Simulation summary

formula & space group & method & remark & ΔH$_f$ [eV/atom] & observed \\
\hline
Al$_4$CuIrBa$_2$ & Amm2 & MS-PBEl & doubtful: it includes the strain energy of another functional's geometry & -0.42 & - \\
SrAg2GeO4 & I222 & TPSS & doubtful: it includes the strain energy of another functional's geometry & -1.36 & - \\
Pb$_3$Co$_2$ & P-3m1 & GAM & doubtful: it relaxed to a cell whose proportions differ from the given one's by over 8% & 0.57 & - \\
lead monoxide & F-43m & LDA & - & -1.06 & PbO (P4/nmm): formation enthalpy = -219.4 kJ/mol (298 K, Kubaschewski thermochemical tables) \\
AuHfSi$_2$ & P4/nmm & r2SCAN & - & -0.31 & - \\
Fe$_2$NbSr$_3$Se$_9$ & P-3m1 & optB86b-vdW & doubtful: it includes the strain energy of another functional's geometry & -0.86 & - \\
GaSrP$_2$O$_8$ & C2/m & PBEsol & - & -2.35 & - \\
In$_8$NAs$_7$ & R3 & LDA & doubtful: it includes the strain energy of another functional's geometry & -0.11 & - \\
RhCu$_3$Nb$_4$ & Pmmm & HSE06 & - & -0.05 & - \\
HgPb$_5$S$_3$Te$_3$ & P3m1 & SevenNet-l3i5 (machine-learned potential) & - & -0.38 & - \\
Ta$_2$W$_2$C$_3$ & C2/m & r2SCAN & - & -0.38 & - \\
LaTiP2 & R-3m & PET-MAD-S 1.6 (machine-learned potential) & - & -1.41 & - \\